First-principles data

* GaIn$_3$As$_3$Sb (space group No. 8): r²SCAN volume 28.7 Å³ per atom
* Föppl-structure lithium peroxide: MACE-MPA-0 (machine-learned potential) volume 8.7 Å³ per atom; vs observed: volume = 8.47 Å³/atom (diffraction)
* ecandrewsite (zinc metatitanate), -0.5% [0001] uniaxial strain: PET-OMat-S (machine-learned potential) volume 10.7 Å³ per atom
* intermetallic Ag$_3$In$_2$Sn$_3$ (space group No. 166): r²SCAN volume 23.2 Å³ per atom